Computed values

LiPdH2 (P4/mmm) | DFT-PBEsol | K0: 119 GPa
BiMg3N (No. 194) | r²SCAN+rVV10 | mass density: 5.70 g/cm3 | E_hull (compound itself excluded from the hull): -33 meV/atom | cohesive energy per atom: 3.23 eV atom⁻¹
Fe6Ga2GeAsTe6 (P3m1), double counting: fixed, bands: r2scan, kelvin: 600, wavelength: 5000 | r²SCAN+DMFT at 600 K with no U on the anions and a fixed double counting | band gap in the paramagnetic state (DMFT optics): 0.0 eV | DMFT-calculated reflectivity R at λ = 5000 nm: 70 % | DMFT-calculated linear absorption coefficient for 5000 nm light: 15.5 per μm | optical spectral weight ratio SW_DMFT/SW_band (0.5 eV cutoff): 73 % | share of incident solar energy absorbed by a flat surface in DMFT: 58 % | daylight transmittance of a 10 nm film of the metal from dynamical mean-field theory: 41 %
BaZnO2 (Pbca), (102) surface | r²SCAN+rVV10 | surface formation energy: 0.84 J m⁻²
RhSm3O7 (No. 63) | DFT-r2SCAN (remark: 4f moments left out; the magnetic order is undecided) | net magnetic moment μ: 0.18 μB/atom
MoO5S (No. 11), temperature: 300 | Boltzmann equation in the hybrid HSE06 (remark: without scattering by spins) | HSE06-BTE ⟨κl⟩ at 300 K: 2.84 W/m·K | κL along the lowest-κL direction (HSE06, 300 K): 1.63 W/m·K | lattice thermal conductivity anisotropy κ_max/κ_min at 300 K (HSE06): 2.5
Ge2Si4As (No. 164), temperature: 300, mass of: As, mass: 30.0 | Boltzmann equation in r²SCAN+D4, with As's mass set to 30 | Tr(κph)/3 at T = 300 K from the phonon Boltzmann equation at the r2SCAN level, with one atomic species assigned a different mass: 38.53 W/m·K | maximum directional κL at 300 K from the r2SCAN phonon Boltzmann transport equation with one element's mass modified: 55.75 W/m·K | smallest principal component of the lattice thermal conductivity tensor at 300 K from the Boltzmann transport equation with r²SCAN and a modified mass for one element: 4.09 W/m·K | κ_lat anisotropy ratio (max/min) at 300 K from the r2SCAN phonon BTE with mass substitution on a single element: 13.62 | direction-averaged κL at 300 K without isotope scattering (r2SCAN phonon BTE, modified atomic mass for one element): 44.78 W/m·K | average phonon linewidth-to-frequency ratio at 300 K from the r2SCAN Boltzmann transport equation with the mass of one element modified: 0.30 %
SnCa4Te5 (No. 12) | r²SCAN+rVV10 | mass density: 4.74 g/cm3 | E_hull (compound itself excluded from the hull): 22 meV/atom | cohesive energy per atom: 4.06 eV atom⁻¹
ZnLaO (No. 166), (10-11) facet | DFT-r2SCAN | surface formation energy: 0.77 J m⁻²
SmNbO4 (C2/c) | DFT-HSE06 (remark: 4f levels left out) | theoretical smallest direct gap: 5.35 eV; vs experimental value: band gap 4.95 eV (monoclinic fergusonite, powder, UV-vis diffuse reflectance)
ilmenite sodium niobium oxide | DFT-r2SCAN (remark: without LO-TO splitting) | ω_max(Γ): 795 cm⁻¹
TaCuLi2Te4 (No. 111), temperature: 300 | Boltzmann equation in r²SCAN | directionally averaged lattice thermal conductivity κL at 300 K from the r2SCAN phonon BTE: 3.04 W/m·K | lattice thermal conductivity along the least conductive direction at 300 K (BTE, r2SCAN): 2.00 W/m·K | κph anisotropy ratio (max/min, 300 K, r2SCAN-BTE): 2.55 | r2SCAN average phonon linewidth-to-frequency ratio at 300 K: 2.3 % | Wigner coherence term as a fraction of the total lattice thermal conductivity at 300 K (r2SCAN, Boltzmann transport): 1.16 %
W2Ta (No. 123) | HSE06, intrinsic part, bands filled at 300 K | HSE06 SHC: -943 ħ/e S/cm | HSE06 intrinsic SHC for a spin current polarized along its flow direction: 81 ħ/e S/cm
TaC (P63/mmc) | DFT-r2SCAN | ΔHf: -0.68 eV atom⁻¹; vs experimental value: TaC (Fm-3m): formation enthalpy -142.7 kJ/mol (298.15 K)
K2GaAlSn4 (Cc), temperature: 300 | Boltzmann equation in r²SCAN | directionally averaged lattice thermal conductivity κL at 300 K from the r2SCAN phonon BTE: 0.86 W/m·K | lattice thermal conductivity along the least conductive direction at 300 K (BTE, r2SCAN): 0.75 W/m·K | κph anisotropy ratio (max/min, 300 K, r2SCAN-BTE): 1.27 | mean relative spectral width of the phonon modes at 300 K from Boltzmann transport theory at the r²SCAN level: 3.52 % | Wigner coherence term as a fraction of the total lattice thermal conductivity at 300 K (r2SCAN, Boltzmann transport): 16.30 %
Ga4Au3Cs (No. 123) | r²SCAN+rVV10 | current spin polarization P (majority minus minority): 0.00 % | rms Fermi velocity: 8.87 10⁵ m/s | smallest principal plasma frequency: 2.00 eV | resistivity–mean free path product: 16.9 10⁻¹⁶ Ω m² | ρ × λ (best axis): 11.9 10⁻¹⁶ Ω m² | ρλ along the worst axis: 96.1 10⁻¹⁶ Ω m²